DFT results

HgZnS2 (P3m1) | PBEsol (remark: without LO-TO splitting) | highest optical phonon frequency at Γ: 326 1/cm
trigonal Te (P3₁21, no. 152), +1.5% equibiaxial strain in (101̄0) | revPBE+D3(BJ) (remark: without LO-TO splitting) | highest optical phonon frequency at Γ: 125 1/cm [experiment: unstrained Te (P3121): highest zone-centre phonon = 141.2 cm⁻¹ (powder, Raman)]
GaInAlN3 (C2/m) | PBEsol (remark: without LO-TO splitting) | highest optical phonon frequency at Γ: 664 1/cm
cubic perovskite KSnI3 (Pm-3m), at 2 GPa | r2SCAN (remark: doubtful: the k-mesh, or the interpolation on it, may be too coarse; without LO-TO splitting) | highest optical phonon frequency at Γ: 85 1/cm
C, 2D sheet | PBEsol (remark: without LO-TO splitting) | highest optical phonon frequency at Γ: 1588 1/cm
Fe₃Sb (Pm3̄m, no. 221) | PET-OMat-S (machine-learned potential) (remark: without LO-TO splitting) | highest optical phonon frequency at Γ: 248 1/cm
AuO₂ (Cmcm, no. 63) | PBE+D3(BJ) (remark: without LO-TO splitting) | highest optical phonon frequency at Γ: 602 1/cm
zincblende BeS | r2SCAN (remark: without LO-TO splitting) | highest optical phonon frequency at Γ: 564 1/cm